Simulation summary

1. orthorhombic Mg2Cd2SeTe3 (space group Fmm2), +0.8% biaxial strain in the (001) plane: PET-OMAD-S+D3(BJ) (machine-learned potential) average volume per atom 31 A^3/atom
2. rhombohedral Ti4AlN5 (space group R-3m), on the lattice of Sc4AlN5: DFT-PBE electronic DOS in a window of about ±0.2 eV centered on the Fermi energy 0.399 states/eV per atom
3. Zr2HfO6 (space group I4/mmm), at 4.5 GPa: HSE06@PBE calculated minimum direct band gap 5.596 eV
4. monoclinic BaPI (space group Cc), +2.4% biaxial strain in the (100) plane: SevenNet-l3i5 (machine-learned potential) average volume per atom 38 A^3/atom
5. trigonal Hg4S2SeTe (space group P3m1), P3m1 order with 30% unlike pairs: DFT-PBEsol ρ 7.795 g/cm3, average nearest-neighbor distance 2.604 Å, a 4.316 Å, c 28.34 Å
6. Pb2BiVO6 (space group Pmm2): DFT-PBEsol average volume per atom 16 A^3/atom [observed: Pb2BiVO6 (Pc): volume 16.36 Å³/atom (diffraction)]
7. tetragonal PtCu2Al3 (space group P4/mmm): PET-OMat-S (machine-learned potential) arithmetic mean of the Voigt and Reuss shear moduli 27.54 GPa, Young's modulus (Voigt–Reuss–Hill average) 77.28 GPa, C11 134.5 GPa, C12 130.8 GPa, C13 117.8 GPa, C33 219.1 GPa
8. tetragonal NaMnBi (space group P4/nmm), +0.75% biaxial strain in the (110) plane: DFT-r2SCAN (remark: doubtful) longest Na–neighbour distance in the first coordination sphere 3.472 Å